DFT results

Compound	Space group	System	Theory	Remark	Result	experiment
Gd2Mn2Si2C	C2/m	double counting: fixed, bands: pbesol, kelvin: 600	PBEsol+DMFT at 600 K with a fixed double counting, paramagnetic, with an assumed rate for phonons	-	paramagnet's resistivity at 600 K by DMFT 212 μΩ cm; paramagnet's Seebeck coefficient at 600 K by DMFT -11 μV/K	-
Ca3YPd4	No. 6	-	r2SCAN meta-GGA	-	formation energy -0.75 eV/atom	-
LaZn3As3	No. 62	-	r2SCAN+rVV10	-	bulk modulus 73 GPa	-
Ti6C5	No. 12	-	r2SCAN meta-GGA	-	bulk modulus 215 GPa	-
HfTi3N2	Amm2	-	Ziman's formula (on r2SCAN's electron-phonon coupling, with PBEsol's spin-orbit correction)	-	rise of the phonon-limited resistivity with temperature at 300 K in r2SCAN, with any correction for spin-orbit coupling 0.440 % per K	-
ZnGaAsS	No. 160	-	derived from AMSET without the carriers' screening of phonons (r2SCAN's bands fitted to HSE06's, with spin-orbit coupling), and from the phonons' Boltzmann equation (r2SCAN)	-	peak figure of merit with electrons at 600 K for the lattice scaled from 300 K 0.0373	-
LiZnF3	No. 161	-	r2SCAN, harmonic	-	top of the phonon spectrum by r2SCAN 568 cm⁻¹; lowest phonon among the waves that double the cell (negative if imaginary) by r2SCAN 89 cm⁻¹; ratio of the lowest phonon gap's upper edge to its lower (1 if there is no gap) by r2SCAN 1.07; root-mean-square displacement of F along one axis at 0 K by r2SCAN 0.0621 Å; mean frequency of F's phonons by r2SCAN 284 cm⁻¹; mean force constant of F by r2SCAN 105 N/m	-
CsYZnTe3	No. 63	-	r2SCAN+rVV10	-	density 5.21 g/cm³; energy above competing phases -20 meV/atom; cohesive energy 3.70 eV/atom	density = 5.229 g/cm³ (orthorhombic, 153 K, X-ray density)
CsNiFeF6	No. 74	-	r2SCAN+U	-	density 4.30 g/cm³; energy above competing phases -17 meV/atom	-
NdTeF	No. 129	-	r2SCAN meta-GGA	-	lattice thermal conductivity in its best direction at 300 K by the Boltzmann equation in r2SCAN 3.04 W/(m K)	-
filled skutterudite SrRu4Sb12(301)	-	-	r2SCAN meta-GGA	-	surface energy 0.96 J/m2	-
SnSiTe2	No. 6	-	HSE06 hybrid DFT	-	calculated least direct gap 0.40 eV	-
Y2MgTe4	Fd-3m	-	HSE06 hybrid DFT	-	calculated band gap 1.30 eV	-
Zr8GeSi7	No. 2	-	r2SCAN meta-GGA	-	density 5.82 g/cm³; energy above competing phases 3 meV/atom; cohesive energy 6.09 eV/atom; states at Fermi level 0.22 per eV per atom	-
CsBiMnCl6(11-21)	No. 149	-	r2SCAN+U+rVV10	-	surface energy 0.27 J/m2	-
SmNi2Ge2	No. 139	spin-orbit: if heavy	r2SCAN with the coupling to phonons	-	Sommerfeld coefficient γ in r2SCAN, with any correction for spin-orbit coupling 9.87 mJ/(mol K²)	-
Ba2ZnTeO6	No. 12	-	r2SCANh	-	calculated least direct gap 3.82 eV; calculated band gap with spin-orbit coupling 3.82 eV; density 6.68 g/cm³; energy above competing phases -45 meV/atom	Ba2ZnTeO6 (12-layer polytype, R-3m): band gap = 3.52 eV (powder, UV-visible absorption)
LaZnAl3(103)	No. 107	-	r2SCAN meta-GGA	-	surface energy 1.15 J/m2	-
yavapaiite-type BaGe(PO4)2	No. 12	-	r2SCAN0	-	electronic permittivity 2.65; lowest optical vibration at Γ 80 cm⁻¹; highest vibration at Γ, with the longitudinal shift 1271 cm⁻¹	-
Hf3RhO	No. 63	-	r2SCAN, Reuss's bound at 300 K	-	Reuss bulk modulus at 300 K by r2SCAN 174.0 GPa	-
MgZn2Se3	Cmc21	-	DD-RSH-CAM with spin-orbit coupling	-	calculated excess of the least direct gap over the band gap by DD-RSH-CAM 0.00 eV	-
neodymium dioxycarbonate (Nd2O2(CO3))	No. 63	-	HSE06 hybrid DFT	4f moments left out	net magnetic moment 0.00 μB/atom	-
Cs3SbS3	No. 198	-	r2SCAN+rVV10	-	lowest optical vibration at Γ 27 cm⁻¹; highest vibration at Γ, with the longitudinal shift 342 cm⁻¹; mean frequency of the polar vibrations 47 cm⁻¹	-
copper metavanadate (CuV2O6)	No. 2	-	HSE06 hybrid DFT	without scattering by spins	lattice thermal conductivity along a at 300 K by the Boltzmann equation in HSE06 5.51 W/(m K); lattice thermal conductivity along b at 300 K by the Boltzmann equation in HSE06 3.98 W/(m K); lattice thermal conductivity along c at 300 K by the Boltzmann equation in HSE06 3.52 W/(m K); mean lattice thermal conductivity with one isotope of each element at 300 K by the Boltzmann equation in HSE06 4.13 W/(m K); lattice thermal conductivity in its best direction at 300 K by the Boltzmann equation in HSE06 5.79 W/(m K)	-
HgAsP	P3m1	-	optB86b-vdW	-	net magnetic moment 0.00 μB/atom	-
YSb3S6	No. 11	-	r2SCAN, on the structure from r2SCAN+rVV10, of the electrons alone, at long wavelengths	-	refractive index in r2SCAN 3.377; birefringence in r2SCAN 0.579	-
dysprosium stannate (Dy2Sn2O7)	No. 227	-	r2SCAN meta-GGA	-	formation energy -2.87 eV/atom	formation enthalpy = -3072 kJ/mol, or -2.894 eV/atom (drop solution calorimetry with the oxides' enthalpies)
lutetium pyrosilicate (Lu2Si2O7)	No. 96	-	r2SCAN meta-GGA	-	formation energy -3.48 eV/atom	-
PZT 50/50 (Pb2ZrTiO6)	No. 99	-	PBE0	-	electronic permittivity 5.31; lowest optical vibration at Γ 46 cm⁻¹; highest vibration at Γ, with the longitudinal shift 846 cm⁻¹	PbZr0.5Ti0.5O3 (perovskite, P4mm): electronic permittivity = 5.64 (film, spectroscopic ellipsometry)
HgZnTeS	No. 160	-	HSE06+D3	-	net magnetic moment 0.00 μB/atom	-
HfIrZn(021)	No. 63	-	r2SCAN meta-GGA	-	work function 3.61 eV	-
Be2GeSiP4	I-4	-	r2SCAN with the gap of HSE06, with independent particles	-	film's extinction coefficient k at 193 nm 3.14; film's refractive index n at 193 nm 2.17	-